According to HSE06@PBE, substitutional Pb on the Li site (Pb(Li)) in cubic Li3PO4 [P-43n, no. 218] (1/12 substitution) has a calculated widest gap near the Fermi level of 3.618 eV, a calculated gap between filled and empty levels of 1.896 eV, a net spin moment of the cell of 1 μB and a largest spin moment on one atom of 0.232 μB. In experiments on undoped Li3PO4 (Pnma), the optical gap is 8.16 eV (single crystal, 293 K, optical absorption edge at K = 100 cm-1).
According to PBE0@PBE, the neutral Se vacancy (V(Se)) (site 2 of 5) in monoclinic Ga8Se5S3 [Cm, no. 8] (cell size N_atoms = 32) has a calculated widest gap near the Fermi level of 1.456 eV and a calculated gap between filled and empty levels of 1.456 eV.
At the PBEsol0 level, substitutional C on the N site (C(N)) in 3C-AlN (1/27 substitution) shows a calculated widest gap near the Fermi level of 3.362 eV, a calculated gap between filled and empty levels of 0.000 eV, a net spin moment of the cell of 1 μB and a largest spin moment on one atom of 0.386 μB. As measured, undoped AlN (zincblende, F-43m) has a band gap of 5.34 eV.
At the TPSS level, substitutional Sb on the Pb site (Sb(Pb)) in galena (PbS) (1/16 substitution) shows a calculated widest gap near the Fermi level of 0.486 eV and a calculated gap between filled and empty levels of 0.000 eV. Experiment gives undoped PbS (Fm-3m) a band gap of 0.41 eV (direct).